First-principles data

Pd3S (Cmcm)
functional: r2SCAN meta-GGA
formation enthalpy: -0.27 eV per atom

Fe$_{8}$N (#139)
functional: r2SCAN meta-GGA
magnetization M: 2.34 μB per atom
lab value: saturation moment per atom = 2.49 μB (α″, at unit-cell volume 205.8 A3)

CsBiGeS4 (P21/c)
functional: r2SCAN+rVV10
compression modulus: 21 GPa

CaTm2Se4 (P2/m), (111) surface
functional: r2SCAN meta-GGA
remark: 4f levels left out
ionization energy: 5.54 eV

ZnBa$_{3}$O$_{4}$ (#167)
functional: r2SCAN+rVV10
compression modulus: 82 GPa

Co$_{5}$Fe (#65)
functional: r2SCAN+rVV10
magnetization M: 1.97 μB per atom

ordered Sn$_{0.75}$Ge$_{0.25}$O$_{2}$ (#71)
functional: r2SCAN meta-GGA
volume per atom: 11.4 Å^3/atom

δ-GaSe (#186), start: r²SCAN
functional: GW (G0W0 from r2SCAN)
calculated E$_{gap}$: 2.21 eV
lab value: GaSe (P63mc): band gap = 3.0 eV (film, 2 layers, 77 K, scanning tunnelling spectroscopy)